{"formula": "hafnium titanium oxide HfTiO4", "sg": "C2/m", "xc": "B3LYP", "calculated smallest direct gap [eV]": 5.250}
{"formula": "aluminum arsenide AlAs", "sg": "I-4m2", "case": "point defect P_As, 1-in-27 doping, with +1.5% equibiaxial strain parallel to (001)", "xc": "PBE", "a-axis lattice constant [angstrom]": 4.114, "cell length c [angstrom]": 5.641, "doped-site bond distance d_avg, averaged over the 4 nearest neighbours [angstrom]": 2.431, "change in cell volume per atom [%]": -0.301}
{"formula": "Y2O3", "sg": "R-3c", "case": "neutral O vacancy, 30-atom cell", "xc": "PBE", "calculated largest eigenvalue gap in the neighborhood of the Fermi level [eV]": 2.756, "calculated energy of the lowest unoccupied state relative to the highest occupied state [eV]": 1.293, "experimental value": "undoped Y2O3 (cubic, Ia-3): band gap 5.6 eV"}
{"formula": "SnGeSbGaTe5", "sg": "P3m1", "xc": "rVV10", "ΔH_mix relative to Ge2SbGaTe5 (P3m1) and Sn2SbGaTe5 (P3m1) [meV per atom]": 2.745}
{"formula": "lead bromide PbBr2", "sg": "P-3m1", "case": "two-dimensional crystal, number of layers: 1", "xc": "PBE0@PBE", "calculated smallest direct gap [eV]": 4.792, "experimental value": "bulk PbBr2 (Pnma): band gap 4.1 eV (8 K, two-photon excitation spectroscopy)"}
{"formula": "HInO2", "sg": "Pmn21", "case": "(100) surface, 9.8 Å film", "xc": "revPBE+D3(BJ)", "remark": "doubtful: it includes the strain energy of another functional's geometry", "E_surf [J/m^2]": 1.5}
{"formula": "WC-type MoC", "xc": "r2SCAN", "remark": "doubtful: it includes the strain energy of another functional's geometry", "formation energy [eV atom⁻¹]": -0.2, "experimental value": "formation enthalpy -8.4 kJ/mol (simple hexagonal, 298 K)"}
{"formula": "mercury zinc sulfide Hg2Zn3S5", "sg": "P1", "case": "neutral point defect Hg_S (site 2 of 5), 30 atoms per supercell, pure elements as reference", "xc": "MACE-MPA-0 (machine-learned potential)", "formation energy [eV]": 3.0}
{"formula": "indium gallium antimonide InGaSb2", "sg": "Cm", "xc": "LAK", "remark": "doubtful: it includes the strain energy of another functional's geometry", "formation energy [eV atom⁻¹]": -0.3}
{"formula": "rock-salt BaSe", "sg": "Fm-3m", "case": "neutral Se vacancy, 32-atom cell", "xc": "PBEsol", "average outward movement of the atoms coordinating the defect site [angstrom]": 0.067, "maximum change in position of a host atom [angstrom]": 0.067}
{"formula": "tin selenide SnSe2", "case": "neutral point defect V_Sn in a sheet, in-plane strain ε_xx = ε_yy = +1.5%, 36 atoms per cell", "xc": "HSE06", "calculated largest eigenvalue gap in the neighborhood of the Fermi level [eV]": 1.078, "calculated energy of the lowest unoccupied state relative to the highest occupied state [eV]": 1.078}
{"formula": "Sb4S3Se3", "sg": "Pmn2_1", "case": "two-dimensional crystal, number of layers: 1", "xc": "r²SCAN+D3(BJ)", "remark": "doubtful", "conduction band minimum below the vacuum level [eV]": 4.3}